Computed values

In₃AlAs₂Bi₂ in P3m1 by PET-OMat-S (machine-learned potential) -> elastic stiffness c44 15.46 GPa, Voigt-Reuss-Hill Poisson ratio ν_VRH 0.330, polycrystalline longitudinal sound velocity 3.128 km s⁻¹, isotropic aggregate VS 1.574 km s⁻¹, θD from the mean sound velocity 163.8 K
Au₃Pd₂ in I4/mmm by r2SCAN+SOC (remark: doubtful: it includes the strain energy of another functional's geometry) -> formation energy -0.10 eV/atom
ordered Ga₀.₅Al₀.₅P in R3̄m, ε_biax = +3% in the (0001) plane by SOGGA (remark: without LO-TO splitting) -> highest optical phonon frequency at Γ 453 cm⁻¹
CaGa2Se2Te2 in Cccm by r²SCAN -> εs 14.6
BaPbC₄N₄S₄ in C2 by HSE -> calculated energy gap 3.86 eV
Mg₂HgGe in Fm3̄m by GGA-PBEsol -> arithmetic mean of the Voigt and Reuss shear moduli 17.68 GPa, VRH Young's modulus 48.20 GPa, elastic stiffness c11 79.40 GPa, elastic stiffness c12 48.56 GPa, elastic stiffness c44 19.36 GPa, Voigt-Reuss-Hill Poisson ratio ν_VRH 0.363
potassium tungstate in I4̄2m by HSE12 -> compression modulus 19 GPa
NiRh2 in Immm, on the lattice of IrRh2 by MS2 -> magnetic moment per atom 0.51 μ_B/atom
SrSnF₆ in R3̄ by SG4 -> volume per atom 21.0 Å^3/atom
CdIn2GeN4 in I-42m by PBEsol+D3 (remark: without LO-TO splitting) -> highest optical phonon frequency at Γ 688 cm⁻¹
Ca₂CdPd₂ in C2/m by GGA-PBEsol -> electronic DOS in a window of about ±0.4 eV centered on the Fermi energy 0.426 states/eV per atom, highest Γ-point phonon frequency of the simulation cell 212.1 cm⁻¹
Zn₂GeSiSb₃As in P1 by r2SCAN+SOC -> calculated energy gap 0.21 eV
ordered Sn₀.₄Si₀.₄Ge₀.₂ in R3m, ε = -2.4% along [0001], all other strain components zero by PET-OMat-S (machine-learned potential) -> frequency of the lowest Γ-point optical mode (negative values denote imaginary frequencies) 34.79 cm⁻¹
Ga₂TaBiO₈ in Cmmm, using the Ga₂TaSbO₈ cell parameters by r²SCAN (remark: doubtful) -> εs 20.6
CaCdSn₂O₆ in Imm2, using the CaMgSn₂O₆ cell parameters by r²SCAN -> calculated lowest direct bandgap 2.710 eV
Cs₂CaCdBi₂ in P4̄m2 by PET-OMAD-S (machine-learned potential) -> arithmetic mean of the Voigt and Reuss shear moduli 9.21 GPa, VRH Young's modulus 23.07 GPa, elastic stiffness c11 31.99 GPa, elastic stiffness c12 7.41 GPa, elastic stiffness c13 10.09 GPa, elastic stiffness c33 22.16 GPa
Sr2Al2O5 in C2/m by HSE -> crystallographic density Dx 4.479 g/cm^3, mean nearest-neighbour distance 1.940 Å, a-axis lattice constant 10.40 Å, unit cell dimension b 3.801 Å, length of lattice vector c 5.978 Å, angle between the a and c axes of the conventional cell 104.2 degrees
Ag₂MnPbS₄ in I4̄2m by r²SCAN -> electronic DOS in a window of about ±0.2 eV centered on the Fermi energy 0.419 states/eV per atom, spin polarisation in the vicinity of the Fermi level 69.61 %, largest atomic spin magnetic moment 3.636 Bohr magnetons
double perovskite Rb₂NaInF₆ by HSE -> frequency of the lowest Γ-point optical mode (negative values denote imaginary frequencies) 27.77 cm⁻¹
1T-PdSe2 in P-3m1, at 2 GPa by HSE06+D3(BJ) -> volume per atom 18.1 Å^3/atom; vs experiment: PdSe2 (Pbca) at ambient pressure: volume 21.20 Å³/atom (diffraction)
Sn₄AsBr₅ in C2/m by r²SCAN -> formation energy -0.66 eV/atom
RbAgTe in P4/nmm by GGA-PBEsol (remark: doubtful) -> εs 12.0
Sr₂CuIrIn₄ in Amm2 by PET-OMat-S (machine-learned potential) -> compression modulus 49 GPa
Li₂CdSnBr₆ in R3, ε_biax = -0.75% in the (101̄0) plane by M06-SX -> calculated energy gap 3.67 eV
K₂YBiSeS₃ in Pm by r²SCAN -> me* 0.42 m0
GST124 in R3m, ε_biax = -1% in the (0001) plane by rVV10 (remark: without LO-TO splitting) -> highest optical phonon frequency at Γ 176 cm⁻¹; vs experiment: GeSb2Te4 (alloy, R-3m): highest zone-centre phonon 172.5 cm⁻¹ (film, Raman scattering at 633 nm)
Ba₂Ag₂S₂Se in C2/m by N12 (remark: without LO-TO splitting) -> highest optical phonon frequency at Γ 237 cm⁻¹
Sr2LaFe2RuO9 in P-3m1 by SOGGA (remark: doubtful: the cell and its end members may not have kept one structure) -> enthalpy of mixing ΔH_mix from the P3̄m1 end members Sr₂LaFe₃O₉ and Sr₂LaRu₃O₉ -10.32 meV/atom
LiTa2NbO8 in C2 by GGA-PBEsol (remark: doubtful: the cell isn't fully relaxed) -> mean high-frequency relative permittivity 5.335, polarization-averaged long-wavelength refractive index 2.310
BaTiN2 in P4/nmm by GGA-PBEsol (remark: without LO-TO splitting) -> highest optical phonon frequency at Γ 787 cm⁻¹
B₃P₂Sb in Imm2 by LDA -> calculated energy gap 0.53 eV
Mg₂RuSn in P6₃/mmc by MACE-MPA-0 (machine-learned potential) -> compression modulus 76 GPa